In experiments on PtNi3 (Pm-3m), a = 3.646 Å (295 K). At the DFT-PBEsol level, L12 PtNi3 (Pm-3m) shows a density ρ of 13.21 g cm⁻³, a mean nearest-neighbor separation of 2.545 Å, a cell parameter a of 3.600 Å and an average Pt-site bond length (12 nearest neighbors) of 2.545 Å. According to DFT-PBEsol, ordered Ba0.5Sr0.5PbO3 (Fm-3m, No. 225) has a density ρ of 7.877 g cm⁻³, a mean nearest-neighbor separation of 2.308 Å, a cell parameter a of 8.527 Å and an average Pb-site bond length (6 nearest neighbors) of 2.132 Å. In the lab, PtCs2C2 (P-3m1) shows a = 5.63, c = 5.229 Å (diffraction). According to DFT-PBEsol, PtCs2C2 (P-3m1, No. 164) has a density ρ of 5.707 g cm⁻³, a mean nearest-neighbor separation of 2.214 Å, a cell parameter a of 5.598 Å, a lattice parameter c of 5.198 Å and an average Cs-site bond length (3 nearest neighbors) of 3.279 Å. According to DFT-PBE, ordered Sn0.5Si0.5Se2 (Cmmm, No. 65) has a density ρ of 5.071 g cm⁻³, a mean nearest-neighbor separation of 2.546 Å, a cell parameter a of 8.826 Å, a lattice parameter b of 8.972 Å, a lattice parameter c of 3.826 Å and an average Si-site bond length (6 nearest neighbors) of 2.518 Å. According to DFT-PBEsol, LaSm (Pm-3m, No. 221) has a density ρ of 7.109 g cm⁻³, a mean nearest-neighbor separation of 3.527 Å, a cell parameter a of 4.073 Å and a minimum nearest-neighbour distance for Sm of 3.527 Å. At the DFT (LDA) level, VAlCs4P4 (I222, No. 23) shows a density ρ of 3.942 g cm⁻³, a mean nearest-neighbor separation of 2.709 Å, a cell parameter a of 5.970 Å, a lattice parameter b of 7.480 Å, a lattice parameter c of 13.84 Å and an average Al-site bond length (4 nearest neighbors) of 2.379 Å. At the DFT-PBE level, Zr2YNaO6 (Amm2, No. 38) shows a density ρ of 4.545 g cm⁻³, a mean nearest-neighbor separation of 2.091 Å, a cell parameter a of 8.283 Å, a lattice parameter b of 5.741 Å, a lattice parameter c of 5.998 Å and an average Y-site bond length (5 nearest neighbors) of 2.335 Å. According to DFT-PBEsol, InLiO2 (P6_3/mmc, No. 194) has a density ρ of 4.728 g cm⁻³, a mean nearest-neighbor separation of 1.880 Å, a cell parameter a of 3.287 Å, a lattice parameter c of 11.54 Å and an average Li-site bond length (2 nearest neighbors) of 1.774 Å. At the DFT-PBEsol level, AlGa4InN6 (R3, No. 146) shows a density ρ of 5.909 g cm⁻³, a mean nearest-neighbor separation of 1.939 Å, a cell parameter a of 5.594 Å, a lattice parameter c of 15.70 Å and an average N-site bond length (4 nearest neighbors) of 1.976 Å. At the DFT-PBEsol level, NbZrSr2O6 (P4/mmm, No. 123) shows a density ρ of 5.581 g cm⁻³, a mean nearest-neighbor separation of 2.193 Å, a cell parameter a of 4.074 Å, a lattice parameter c of 8.164 Å and an average Nb-site bond length (4 nearest neighbors) of 2.017 Å. According to DFT-PBEsol, ordered AlP0.25As0.75 (P-43m, No. 215) (-2% axial strain in the [001] direction) has a density ρ of 3.411 g cm⁻³, a mean nearest-neighbor separation of 2.410 Å, a min. Al–1NN distance of 2.389 Å, a longest Al bond length in the first coordination shell of 2.447 Å and a mean strain normal to the load axis of 0.692 %. At the rev-vdW-DF2 level, GeSc4Te7 (P-3m1, No. 164) shows a density ρ of 5.433 g cm⁻³, a mean nearest-neighbor separation of 2.888 Å, a cell parameter a of 4.128 Å, a lattice parameter c of 23.73 Å and an average Sc-site bond length (6 nearest neighbors) of 2.942 Å. At the DFT-PBEsol level, Au2Ge (P6_3/mmc, No. 194) shows a density ρ of 14.69 g cm⁻³, a mean nearest-neighbor separation of 2.728 Å, a cell parameter a of 4.650 Å, a lattice parameter c of 5.631 Å and an average Ge-site bond length (11 nearest neighbors) of 2.898 Å. As measured, VTe2 (P-3m1) has a = 3.689, c = 6.405 Å (CdI2 type). According to PBE+D3(BJ), 1T-VTe2 (P-3m1) has a density ρ of 7.231 g cm⁻³, a mean nearest-neighbor separation of 2.676 Å, a cell parameter a of 3.575 Å, a lattice parameter c of 6.353 Å and an average V-site bond length (6 nearest neighbors) of 2.676 Å. According to DFT-r2SCAN, ordered AlP0.5As0.5 (P3m1, No. 156) has a density ρ of 3.060 g cm⁻³, a mean nearest-neighbor separation of 2.398 Å, a cell parameter a of 3.943 Å, a lattice parameter c of 19.32 Å and an average Al-site bond length (4 nearest neighbors) of 2.415 Å. At the DFT-r2SCAN level, Al2In4N5Sb (Cm, No. 8) shows a density ρ of 5.753 g cm⁻³, a mean nearest-neighbor separation of 2.047 Å, a cell parameter a of 21.59 Å, a lattice parameter b of 3.282 Å, a lattice parameter c of 5.792 Å and an angle β between the conventional lattice vectors a and c of 97.36 deg.